| Compound | Symmetry | measured | Theory | ΔEf [eV per atom] |
|---|---|---|---|---|
| Sc6Ni2Sb | Immm | - | r2SCAN meta-GGA | -0.5 |
| TmZnGa | P63/mmc | - | r2SCAN meta-GGA | -0.6 |
| FeNa3O9Te2 | C2/m | - | r2SCAN+U | -1.5 |
| AgCaInY | F-43m | - | r2SCAN meta-GGA | -0.5 |
| C8H6N4O8 | P21/c | - | r2SCAN+rVV10 | -0.1 |
| Al2NiV | P4/mmm | - | r2SCAN meta-GGA | -0.4 |
| Cs3HoNd2O6 | C2/m | - | r2SCAN meta-GGA | -2.8 |
| CdK2O4Zn2 | C2/m | - | r2SCAN meta-GGA | -1.5 |
| TiTa3S6 | P6322 | - | r2SCAN meta-GGA | -1.4 |
| AlInNi2Pd2Zr2 | P-4m2 | - | r2SCAN meta-GGA | -0.6 |
| Co2VGa | Fm-3m | formation enthalpy = -113 kJ/mol (at 298 K, by direct synthesis calorimetry) | r2SCAN meta-GGA | -0.3 |
| Br4CuK2 | P4/mmm | - | r2SCAN+U+rVV10 | -1.3 |
| Au2BaTe2 | I41/amd | - | r2SCAN+rVV10 | -0.8 |
| Ac3N6PaSr2 | C2/m | - | r2SCAN meta-GGA | -1.4 |
| BaIn4Pt4 | P42/nmc | - | r2SCAN meta-GGA | -0.7 |
| NbO24P6Sb3 | R3 | - | r2SCAN meta-GGA | -2.2 |
| GaRbTe | Cmcm | - | r2SCAN+rVV10 | -0.7 |
| CsKUSe4 | Cmcm | - | r2SCAN+rVV10 | -1.3 |
| Li4Ni7O14 | P-1 | - | r2SCAN+U | -1.2 |
| K2Hg2Te2S | C2/m | - | r2SCAN+rVV10 | -0.7 |
| C16H12O4Sn | P-421c | - | r2SCAN+rVV10 | 0.0 |
| K2SSb2Te3 | P1 | - | r2SCAN+rVV10 | -0.6 |
| Co5Ti6Zn | Immm | - | r2SCAN meta-GGA | -0.4 |
| Fe7Ga2La3 | R-3m | - | r2SCAN meta-GGA | 0.0 |